{"compound": "In3Ga2AlP6", "space_group": "#25", "method": "PBEsol", "average volume per atom [Å³ per atom]": 23}
{"compound": "Si3C", "space_group": "P63mc", "method": "PBEsol", "average volume per atom [Å³ per atom]": 15}
{"compound": "TaAu2", "space_group": "P6/mmm", "method": "PBEsol", "average volume per atom [Å³ per atom]": 17}
{"compound": "NbCrN", "space_group": "P4/nmm", "system": "+2% uniaxial strain along [001]", "observed": "unstrained NbCrN (P4/nmm): volume = 11.36 Å³/atom (diffraction)", "method": "r2SCAN", "average volume per atom [Å³ per atom]": 11}
{"compound": "Nb5Re", "space_group": "#123", "method": "r2SCAN", "average volume per atom [Å³ per atom]": 17}
{"compound": "RaBaSe2", "space_group": "#166", "method": "rSCAN", "average volume per atom [Å³ per atom]": 38}
{"compound": "ZrGeTe", "space_group": "#129", "observed": "volume = 21.42 Å³/atom (diffraction)", "method": "MACE-MPA-0 (machine-learned potential)", "average volume per atom [Å³ per atom]": 22}
{"compound": "RuNi2Ge3", "space_group": "P4/mmm", "method": "SOGGA", "average volume per atom [Å³ per atom]": 13}